First-principles data

Calculations on HfZrIr2As2 (hafnium zirconium iridium arsenide) (No. 115) with HSE06 yield a heat of formation of -1.13 eV/atom.

With HSE06, we obtain for Au3N (Pm-3m) a lowest Γ-point phonon frequency excluding acoustic modes (imaginary reported as negative) of 33.06 1/cm.

With r2SCAN, we obtain for ilmenite-type magnesium metagermanate (No. 148) (+1% [0001] uniaxial strain) a mean atomic volume of 9.8 A^3/atom. In the lab, unstrained MgGeO3 (R-3) shows a volume of 9.67 Å³/atom (diffraction).

Calculations on AlBN2 (No. 6) (+2% [100] uniaxial strain) with rVV10 yield a mean atomic volume of 10.0 A^3/atom.

Calculations on BaTi2N3 (barium titanium nitride) (No. 71) (keeping the CaTi2N3 lattice) with PBEsol yield a computed VBM–CBM gap of 0.00 eV.

With PET-OMat-S+D3(BJ) (machine-learned potential), we obtain for TiPtSi (titanium platinum silicide) (No. 216) a mean atomic volume of 16.5 A^3/atom.

Calculations on CsKSe (P42/mmc) with PBEsol yield a bulk modulus B of 15 GPa.

Calculations on CoPt8 (I4/mmm) with r2SCAN yield an a of 8.307 Å, a unit-cell parameter c of 3.898 Å, a theoretical density of 20.00 g cm⁻³, a mean distance to the closest neighbouring atom of 2.717 Å, a minimum first-shell distance around Pt of 2.699 Å and a maximum first-shell bond length around platinum of 2.842 Å.

Calculations on LaFBr2 (P63/mmc) (-0.75% uniaxial strain along [11-20]) with r²SCAN+D3(BJ) (remark: without LO-TO splitting) yield a highest optical phonon frequency at Γ of 316 1/cm.

With HSE06, we obtain for ScInS2 (scandium indium sulfide) (No. 194) an a of 3.738 Å, a unit-cell parameter c of 14.94 Å, a theoretical density of 4.113 g cm⁻³, a mean distance to the closest neighbouring atom of 2.731 Å, a minimum first-shell distance around S of 2.590 Å and a maximum first-shell bond length around sulfur of 2.590 Å.

Calculations on intermetallic Ta4NiIr7 (No. 12) with MACE-MPA-0 (machine-learned potential) yield a mean atomic volume of 15.2 A^3/atom.

With PBEsol, we obtain for Sc2O2Te (P-3m1) a mean atomic volume of 15.5 A^3/atom.

With PET-MAD-S 1.6 (machine-learned potential), we obtain for CsKC8N6 (No. 8) a heat of formation of 0.02 eV/atom.

With PET-OMAD-S (machine-learned potential), we obtain for NbCu2Ag (P4/mmm) a bulk modulus B of 140 GPa.

With PET-OMat-S (machine-learned potential), we obtain for delta-WN (P-6m2) (+5.4% shear strain between [1-100] and [11-20]) (remark: without LO-TO splitting) a highest optical phonon frequency at Γ of 404 1/cm.

Calculations on Cd2ZnSeTe2 (No. 156) with HSE06 yield a computed lowest direct bandgap of 1.314 eV.

With PET-OMat-S (machine-learned potential), we obtain for Na2InGaTe4 (sodium indium gallium telluride) (No. 121) (remark: without LO-TO splitting) a highest optical phonon frequency at Γ of 206 1/cm.

With PBEsol, we obtain for TlSe-type InGaTe2 (biaxial ε∥ = -1%, (110) plane) (remark: doubtful) a lowest Γ-point phonon frequency excluding acoustic modes (imaginary reported as negative) of -41.52 1/cm.

With SevenNet-0 (machine-learned potential), we obtain for CaGeF6 (No. 148) a heat of formation of -3.03 eV/atom.

Calculations on Ag2TlPO4 (I-42m) with HSE06+BSE yield a n at 589 nm including e–h interaction of 2.200.

Calculations on AcAg2BSe4 (No. 23) with PBEsol yield a mean atomic volume of 22.1 A^3/atom.

Calculations on intermetallic BaTi2Ir2 (No. 139) with PET-OMat-S (machine-learned potential) yield a lowest Γ-point phonon frequency excluding acoustic modes (imaginary reported as negative) of 92.22 1/cm.

With r2SCAN, we obtain for In3GaAlSb5 (indium gallium aluminum antimonide) (No. 8) (remark: doubtful) a lowest Γ-point phonon frequency excluding acoustic modes (imaginary reported as negative) of 39.73 1/cm.

Calculations on SrN3F (No. 11) with vdW-DF-cx yield a computed lowest direct bandgap of 4.316 eV.

Calculations on SrC2N2Se2 (C2/c) with PET-OMat-S (machine-learned potential) yield a mean atomic volume of 21.7 A^3/atom.

Calculations on Mg2Al2Te4Se (No. 164) (-1% [1-100] uniaxial strain) with HSE06+D3 yield a lowest Γ-point phonon frequency excluding acoustic modes (imaginary reported as negative) of 25.85 1/cm.

Calculations on ZrSn2S2Se4 (No. 156) with TASK yield an electron effective mass of 0.52 mₑ.

Calculations on Ti2CGe MAX phase (No. 194) with HSE03 yield a DOS near EF (about ±0.2 eV) of 0.309 states/eV per atom.

Calculations on TaAlSi (tantalum aluminum silicide) (No. 43) with PBEsol yield an intrinsic resistivity at 300 K of 19.7 μΩ·cm.

Calculations on NaTbO2 (sodium terbium oxide) (No. 141) ((001) plane strained biaxially by +1%, remaining dimensions unchanged) with PBEsol yield a largest atomic spin magnetic moment of 5.815 Bohr magnetons, a strain energy per atom of 2.532 meV/atom and an average of the two in-plane principal stresses (tension taken as positive) of 2.917 GPa.

With HSE06+D3, we obtain for N (elemental nitrogen) (No. 63) (+3% [010] uniaxial strain, lateral dimensions fixed) a mean distance to the closest neighbouring atom of 1.102 Å, a minimum first-shell distance around N of 1.102 Å and a maximum first-shell bond length around nitrogen of 1.102 Å.

Calculations on LaPt2Al (R-3m) with PET-OMAD-S (machine-learned potential) yield a lowest Γ-point phonon frequency excluding acoustic modes (imaginary reported as negative) of 75.78 1/cm.